Formula & Symmetry & Method & Result & measured \\
\hline
ZrAgFrSe$_3$ & Cmcm, #63 & r2SCAN+rVV10 & number of electrons in occupied 4d states per Ag atom 9.7; occupied Ag 4d band center relative to the valence band maximum -4.42 eV; number of electrons in occupied 4d states per Zr atom 2.6; number of electrons in occupied 4p states per Se atom 4.8; occupied Se 4p band center relative to the valence band maximum -2.86 eV & - \\
La$_2$Sn & I4/mmm, No. 139 & r²SCAN & average volume of lanthanum atoms by Bader partitioning 28.7 Å³; average volume of tin atoms by Bader partitioning 38.5 Å³ & - \\
IrMo$_4$Ta$_5$ & P4/mmm, No. 123 & r²SCAN & ρλ product along the least favorable axis 18.3 ×10⁻¹⁶ Ω m² & - \\
Co2N & Pnnm & r²SCAN & plasma frequency ω$_p$ 0.72 eV; r.m.s. Fermi speed 0.95 ×10⁵ m/s; resistivity–mean free path product (ρλ) 97.3 ×10⁻¹⁶ Ω m²; plasma frequency along the direction where it is lowest 0.66 eV; ω$_p$,max 0.82 eV; resistivity scaling figure of merit ρλ for the best axis 77.8 ×10⁻¹⁶ Ω m² & - \\
LiMoO$_{11}$P$_2$W & Cm, No. 8 & r2SCAN+U & heat of formation -2.3 eV atom⁻¹ & - \\
CLu$_2$Te & P6$_3$/mmc, No. 194 & r²SCAN & volume per atom 21 Å³/atom & - \\
Co$_2$CeSi$_2$ & I4/mmm, #139 & r²SCAN & volume per atom 15 Å³/atom & volume = 15.34 Å³/atom (diffraction) \\
As$_2$CaCr$_2$ & I4/mmm, No. 139 & r²SCAN & heat of formation -0.6 eV atom⁻¹ & - \\
Br$_6$CrCuTl$_2$ & Fm$\bar{3}$m, No. 225 & r2SCAN+U+rVV10 & total magnetic moment per atom 0.0 μB per atom & - \\
AuLa$_2$Pd & Pmc2$_1$, No. 26 & r²SCAN & width of the hyperbolic region 0.00 eV; absorptive part ε$_2$ of the interband dielectric function averaged from 800 to 2500 nm 38 & - \\
Ra2Pb3O8 & C2/m & r²SCAN & average Bader charge of Ra 1.67 e; average Bader charge of Pb 2.07 e; average Bader charge of O -1.19 e & - \\
hollandite-type KO$_8$Ru$_4$ & - & r²SCAN & max. atomic-sphere spin moment m$_s$ 0.80 Bohr magnetons; splitting between spin-up and spin-down bands averaged over the top 1 eV of filled states 0.044 eV; avg. spin splitting (CBM to CBM + 1 eV) 0.042 eV; maximal spin polarization P of the charge current 36 %; total energy of the lowest non-AM ordering minus that of the lowest AM ordering 7.0 meV per magnetic atom & - \\